When LiLa2O3H (space group Immm) (+4.5% [100]/[010] shear strain) is calculated with HSE06, the theoretical band gap is 3.17 eV.
We ran HSE06 on CaPbCu4O6 (space group Pmm2) and found that its theoretical band gap is 0.00 eV.
We ran HSEsol on Nb2C (space group P-3m1) (+3.6% shear strain between [1-100] and [11-20]) and found that its theoretical band gap is 0.00 eV. Experimentally, unstrained NbC0.5 (alloy, orthorhombic) has a band gap of 0 eV (a metal, no gap).
When Sr2IrO4 (space group P4/mmm) is calculated with HSE06, the theoretical band gap is 2.11 eV. In the lab, Sr2IrO4 (K2NiF4-type layered perovskite, I41/acd) shows a band gap of 0.41 eV (single crystal, 10 K, reflectance spectroscopy with Kramers-Kronig analysis).
We ran LDA on V3NiO8 (space group Cm) and found that its theoretical band gap is 0.00 eV.
When YPdAl5 (space group P4/mmm) (uniaxial strain ∥ [100]: -0.5%) is calculated with HISS+SOC, the theoretical band gap is 0.00 eV.
We ran HSE06 on Sn2N2Se (space group P63/mmc) and found that its theoretical band gap is 0.00 eV.
We ran rev-vdW-DF2 on GeBi2 (space group Pbam) and found that its theoretical band gap is 0.00 eV.
When C8H9NSe (space group P-1) (biaxially strained by -0.75% in the (001) plane) is calculated with HSEsol, the theoretical band gap is 2.84 eV.
We ran B1WC on hexagonal GeSb4Te7 (space group P-3m1) (+4.5% [11-20]/[1-100] shear strain) (remark: doubtful) and found that its theoretical band gap is 0.59 eV. In experiments on GeSb4Te7 (amorphous), the optical gap is 0.5 eV (film, optical transmission).
When Sc2GaAlN4 (space group P4mm) is calculated with HSE06, the theoretical band gap is 1.39 eV.
We ran DSH on ZrSe2O6 (space group P-3m1) (-3% biaxial strain in the (0001) plane) and found that its theoretical band gap is 6.66 eV.
When CaN6 (space group Fddd) ((100)-plane biaxial strain: -3.6%, cell clamped out of plane) is calculated with HSE06, the theoretical band gap is 4.69 eV.
We ran mBEEF on Nb2Sn3Se10 (space group C2/m) (remark: doubtful: the gap is so narrow that the bands may be crossed or inverted) and found that its theoretical band gap is 0.11 eV.
When Ba2BiBr (space group R-3m) is calculated with r2SCAN, the theoretical band gap is 1.12 eV.
When CoSnTe (space group P21/c) is calculated with r2SCAN (remark: doubtful: the gap is so narrow that the bands may be crossed or inverted), the theoretical band gap is 0.12 eV.
When Ti3GaC (space group Pm-3m) ((001)-plane biaxial strain: +3%, cell clamped out of plane) is calculated with HSEsol+SOC, the theoretical band gap is 0.00 eV.
When In2Al3BN6 (space group R3) is calculated with HSE12s, the theoretical band gap is 2.88 eV.
When TiVAl (space group I4mm) is calculated with optB88-vdW, the theoretical band gap is 0.00 eV.
When Cs3NbSe2Te2 (space group Fmm2) is calculated with r2SCAN+rVV10+SOC, the theoretical band gap is 1.78 eV.
We ran HISS on InBN2 (space group P-3m1) and found that its theoretical band gap is 0.00 eV.
When Ga3Se2S (space group P3m1) is calculated with HSE06+D3, the theoretical band gap is 1.99 eV.
We ran HSE06+D3 on C4Br4S3 (space group P-1) and found that its theoretical band gap is 2.70 eV.
We ran HSE06 on X2-Sc2SiO5 ((001)-plane biaxial strain: +1.5%, cell clamped out of plane) and found that its theoretical band gap is 6.25 eV.
When NaScAg2Cl6 (space group R3) (at a pressure of 6 GPa) is calculated with HSE06, the theoretical band gap is 4.58 eV.
We ran SCAN on Mg4CdSnS6 (space group P2/m) and found that its theoretical band gap is 0.87 eV.
We ran PBEsol on ordered In0.875Ga0.125Sb (space group P-4m2) (uniaxial strain ∥ [110]: +1.6%) and found that its theoretical band gap is 0.00 eV.
When Sm4SbSe3 (space group I4/mmm) is calculated with HSE06, the theoretical band gap is 0.00 eV.
We ran HSE06 on CoGaB2O6 (space group R-3) (non-spin-polarized) and found that its theoretical band gap is 4.26 eV.
When CaPbSn2O6 (space group Pmm2) is calculated with r2SCAN, the theoretical band gap is 2.17 eV.
We ran HSE06 on Zn2P2O7 (space group P21/c) and found that its theoretical band gap is 6.04 eV.
When D023 MnPd3 (space group I4/mmm) (biaxially strained by -3% in the (001) plane) is calculated with PBEsol, the theoretical band gap is 0.00 eV.